Simulation summary

Task: estimate the r2SCAN meta-GGA result for ZnBeTe₂ [P4̄m2].
Answer: volume 25.5 Å³/atom

Task: estimate the r2SCAN meta-GGA result for TiPt [P4/nmm] (no spin).
Answer: volume 16.1 Å³/atom
In experiments on TiPt (Pm-3m), the volume is 16.26 Å³/atom (diffraction).

Task: estimate the r2SCAN meta-GGA result for the BaV₂O₆(131) surface [C222].
Answer: surface energy 0.59 J/m2

Task: estimate the r2SCAN meta-GGA result for CuGaOS [P2₁/c].
Answer: formation energy -1.07 eV/atom

Task: estimate the r2SCAN meta-GGA result for the (100) surface of SC16 GaAs [Pa-3].
Answer: surface energy 0.55 J/m2
In experiments on GaAs (F-43m), the surface energy is 0.87 J/m² ((110) face, fracture energy, fracture experiments).

Task: estimate the PBEsol+DMFT at 600 K with a fixed double counting, paramagnetic result for VMnP [Pnma].
Answer: paramagnet's gap by DMFT 0.0 eV, mass enhancement by DMFT 2.64, electronic heat capacity coefficient γ by DMFT, per formula unit 34.5 mJ/(mol K²), largest instantaneous local moment along one axis by DMFT 2.23 μB and lasting local moment by DMFT 1.25 μB

Task: estimate the an optimally tuned hybrid (PBE-based) result for Cu₂BeGeSe₄ [I4̄].
Answer: tuned share of exact exchange at short range 25.6 % and spread of the Wannier function that it's tuned on 3.57 Å²

Task: estimate the the RPA on formation and cohesion (on r2SCAN's orbitals) result for TiFeCoGe [F4̄3m] (remark: from hcp Ti and ferromagnetic hcp Co).
Answer: formation energy by the RPA -0.346 eV per atom